First-principles data

| Formula | Symmetry | System | experiment | Method | Remark | Result |
|---|---|---|---|---|---|---|
| rhombohedral In(OH)3 | No. 148 | - | In(OH)3 (Im-3): band gap 5.17 eV | r2SCAN0 | - | computed minimum direct energy gap 6.02 eV |
| hexagonal Ce3Ga3Ge2O10S3 | No. 190 | - | - | PBE0 | - | spin moment at the Ce site 0.94 μ_B |
| cubic EuF2 | No. 225 | - | - | optB88-vdW | without LO-TO splitting | highest phonon wavenumber at q = 0 (without LO–TO splitting) 281 cm-1 |
| Magnéli phase W18O49 | - | - | volume 13.13 Å³/atom (diffraction) | BLYP | - | atomic volume 13.8 A^3/atom |
| cubic CeS | No. 225 | - | volume 24.11 Å³/atom (diffraction) | DFT (r2SCAN) | - | atomic volume 24.4 A^3/atom |
| monoclinic MnPS3 | No. 12 | - | - | DFT (PBEsol) | in its own antiferromagnetic order | net magnetic moment μ 0.00 μB/atom |
| chalcopyrite CdGeP2 | No. 122 | - | volume 22.15 Å³/atom (diffraction) | AM05 | - | atomic volume 22.2 A^3/atom |
| PbHfO3 | Pbam | - | - | optB88-vdW | - | elastic constant C33 258 GPa; elastic constant C44 73.2 GPa; elastic constant C66 84.0 GPa |
| triclinic NaCaB5O6(OH)6·5H2O | No. 2 | - | - | optB86b-vdW | - | lattice parameter along the a axis 6.594 Å; lattice parameter b 8.704 Å; unit-cell parameter c 12.764 Å; α 105.29 deg; unit cell parameter beta 90.49 deg; interaxial angle gamma 108.26 deg |
| rutile GeO2 | - | - | bulk modulus 259 GPa (single crystal, ultrasonics) | SCAN | - | compression modulus 244 GPa |
| L12 FeNi3 | - | - | volume 11.14 Å³/atom (diffraction) | vdW-DF2 | - | atomic volume 12.0 A^3/atom |
| tetragonal EuPd2Si2 | No. 139 | - | - | r2SCANh | - | atomic volume 17.9 A^3/atom |
| dhcp La | P63/mmc | - | bulk modulus 27.9 GPa (α, 298 K) | B3LYP | - | compression modulus 26 GPa |
| monoclinic SrGa2O4 | No. 14 | - | - | HSEsol | - | enthalpy of formation -2.40 eV atom⁻¹ |
| galenobismutite (PbBi2S4) | - | - | - | vdW-DF3-opt2 | - | enthalpy of formation -0.48 eV atom⁻¹ |
| hexagonal Na3Sb | No. 194 | - | band gap 1.1 eV (α) | r2SCAN+rVV10, corrected for spin-orbit coupling | - | computed band-gap energy 0.81 eV |
| alpha-BiB3O6 | C2 | on the r2SCAN structure | refractive index 1.7806 (at 589 nm, least principal value) | r2SCAN with independent particles and G0W0's gap, at 589 nm | - | refractive index (RI) 1.77; double refraction 0.109 |
| CrB-type YSi | - | - | formation enthalpy -135 kJ/mol (298 K) | RPBE | - | enthalpy of formation -0.83 eV atom⁻¹ |
| CoP3 skutterudite | - | - | bulk modulus 152 GPa (skutterudite) | PET-MAD, Reuss's bound at 300 K, on a structure that the potential relaxed and DFT didn't | - | compression modulus 127 GPa |
| zinc blende GaAs | No. 216 | - | shear modulus 46.6 GPa, Young's modulus 120 GPa (zincblende), Poisson's ratio 0.29 (sphalerite), C11 118.77 GPa (zincblende, single crystal, 298 K, adiabatic), C12 53.4 GPa (300 K) | DFT (r2SCAN) | - | isotropic shear modulus 47.7 GPa; polycrystalline elastic modulus E 117 GPa; orientation-averaged Poisson's ratio 0.230; elastic constant C11 117 GPa; elastic constant C12 50.0 GPa; elastic constant C13 50.0 GPa |
| wurtzite CdS | - | - | zone-centre LO phonon 38 meV, or 306 cm⁻¹ (approximate value) | DFT (r2SCAN) | the highest of several in any direction | wavenumber of the LO mode at the zone centre 295 cm-1 |
| orthorhombic CsTmCdTe3 | No. 63 | - | - | DFT (PBEsol) | - | enthalpy of formation -1.05 eV atom⁻¹ |
| Hf3Ge2 | P4/mbm | - | - | rVV10 | - | atomic volume 19.3 A^3/atom |
| MgNi3C | Pm-3m | - | a = 3.812 Å (cubic anti-perovskite) | PBE0 | - | lattice parameter along the a axis 3.774 Å |
| frankdicksonite (BaF2) | - | - | electronic permittivity 2.12 (295 K, infrared reflectivity) | B3LYP | - | high-frequency dielectric constant ε∞ 2.17 |
| LiGaSe2 | Pna21 | - | band gap 3.57 eV | B3LYP | - | computed band-gap energy 3.25 eV |
| ZrSeS | P3m1 | - | - | HSE06+D3 | - | enthalpy of formation -1.64 eV atom⁻¹ |
| cubic RuSe2 | No. 205 | - | a = 5.933 Å (pyrite) | r2SCAN+D3 | - | lattice parameter along the a axis 5.943 Å |
| tetragonal Li2B4O7 | No. 110 | - | refractive index 1.6088 (at 633 nm, in the basal plane), size of the birefringence 0.055 (at 1014 nm) | PBE+D3 | of the electrons alone, at long wavelengths | refractive index (RI) 1.62; double refraction 0.0609 |
| monoclinic Rb3Nb2AsSe11 | No. 9 | - | - | r2SCAN0 | - | enthalpy of formation -0.93 eV atom⁻¹ |
| NiO | Fm-3m | - | shear modulus 90.8 GPa (at 298 K, from the elastic constants), Young's modulus 220 GPa (298 K, fully dense), Poisson's ratio 0.28 (single crystal, 298 K), C11 334 GPa (read from graph), C12 125 GPa | rev-vdW-DF2 | - | isotropic shear modulus 77.4 GPa; polycrystalline elastic modulus E 206 GPa; orientation-averaged Poisson's ratio 0.332; elastic constant C11 366 GPa; elastic constant C12 125 GPa; elastic constant C13 125 GPa |
| chalcopyrite-type ZnGeP2 | - | - | bulk modulus 79 GPa (energy-dispersive x-ray diffraction in a diamond anvil cell) | revTPSS | - | compression modulus 80 GPa |